Calculated properties

Compound & Symmetry & Case & Theory & Remark & Result & expt. \\
\hline
ordered In$_{0.5}$Al$_{0.5}$Sb & #160 & point defect $\mathrm{Zn_{Al}}$ (site 2 of 2), 1 out of 8 & rVV10 & doubtful: it includes the strain energy of another functional's geometry & substitution energy 0.36 eV & - \\
Sc$_2$VAlO$_6$ & #146 & - & DFT-PBEsol & - & density of states within about 0.4 eV of the Fermi level 0.376 states/eV per atom; spin polarisation near the Fermi level 99.99 %; largest spin moment on one atom 1.492 μB & - \\
LiC$_2$HO$_2$ & #2 & - & vdW-DF-C09 & - & volume 9.4 Å³ per atom & volume = 9.79 Å³/atom (120 K, diffraction) \\
Fe$_7$Co$_2$ & #164 & - & DFT-PBEsol & - & shear modulus (Hill average) 107.2 GPa; Young's modulus (Hill average) 275.4 GPa; elastic constant C11 381.5 GPa; elastic constant C12 145.4 GPa; elastic constant C13 118.4 GPa; elastic constant C33 383.6 GPa & - \\
ordered GaTe$_{0.375}$Se$_{0.375}$S$_{0.25}$ & #8 & point defect $\mathrm{Cd_{Ga}}$ (site 4 of 8), 1 out of 16 & HSE06+D3(BJ) & - & computed widest gap near the Fermi level 1.074 eV; computed gap between filled and empty levels 0.000 eV & - \\
YSc$_7$ & #225 & point defect $\mathrm{O_{i}}^{0}$, 32-atom supercell & OFR2 & - & density of states within about 0.4 eV of the Fermi level 1.739 states/eV per atom & - \\
Ba$_3$LaFe$_2$O$_9$ & #164 & point defect $\mathrm{V_{Ba}}^{0}$ (9-fold site), supercell size: 30 atoms, reference: pure elements & MS0 & doubtful: it includes the strain energy of another functional's geometry & formation energy 7.05 eV & - \\
MoAl$_4$ & #87 & (1 0 0) surface plane, 6.5 Å thick film & hybrid DFT (HSE06) & - & computed band gap 0.00 eV & - \\